First-principles data

| Compound | Space group | System | Functional | Remark | Result | experiment |
|---|---|---|---|---|---|---|
| ZnCd3SSe2Te | Cm | +3% uniaxial strain along [010], other dimensions held | Stillinger-Weber (force field) | without LO-TO splitting | highest phonon wavenumber at q = 0 (without LO–TO splitting) 388 cm-1 | - |
| CaNiC | P42/mmc | on the lattice of CaNiN | SevenNet-0 (machine-learned potential) | - | lowest q = 0 optical phonon frequency ν_opt (minus sign if imaginary) 99.49 cm-1 | - |
| rhombohedral Bi₂Te₃ | - | - | r²SCAN+D4 | - | V/N 35.3 Å³ per atom | volume = 33.87 Å³/atom (diffraction) |
| Li₂BaSbP | I4mm | - | optB86b-vdW | doubtful: the gap is so narrow that the bands may be crossed or inverted | calculated smallest valence-to-conduction band gap at the same k-point 0.376 eV | - |